Crystal & Symmetry & Case & Method & Volume [Å^3/atom] & measured \\
\hline
Cd$_3$STe$_2$ & Imm2, orthorhombic & - & r2SCAN meta-GGA & 31.7 & - \\
ordered Cd$_{0.25}$Hg$_{0.75}$S & R3m, rhombohedral & +1.2% axial strain in the [11$\bar{2}$0] direction & SevenNet-l3i5+D3(BJ) (machine-learned potential) & 25.9 & - \\
Pb$_2$SnS$_3$ & Pmmn, orthorhombic & - & DFT-LDA & 24.7 & - \\
Mg4CdHgTe6 & P1 & - & MACE-MPA-0 (machine-learned potential) & 35.4 & - \\
InTa$_3$Bi$_5$ & P6/mmm, hexagonal & biaxially strained by -1% in the (10$\bar{1}$0) plane & CHGNet 0.3.0 (machine-learned potential) & 28.5 & - \\
eta-Cu2In & P63/mmc & - & PET-OMAD-S (machine-learned potential) & 14.7 & - \\
Sc$_6$C & P$\bar{3}$1m, trigonal & - & MACE-MPA-0 (machine-learned potential) & 21.7 & - \\
Pt5Sn2 & P4/mmm & +1% uniaxial strain along [110] & DFT (PBEsol) & 17.4 & - \\
CsICl$_6$ & R$\bar{3}$, rhombohedral & - & PET-MAD-S 1.6 (machine-learned potential) & 32.1 & - \\
BaHSeI & P6$_3$mc, hexagonal & - & HSE06 hybrid DFT & 36.1 & - \\
Ta6W5Al & Immm & - & HSE06 hybrid DFT & 16.8 & - \\
LaCuO$_3$ & Pm$\bar{3}$m, cubic & - & WC & 11.3 & LaCuO3 (P4/mmm): volume = 11.59 Å³/atom (diffraction) \\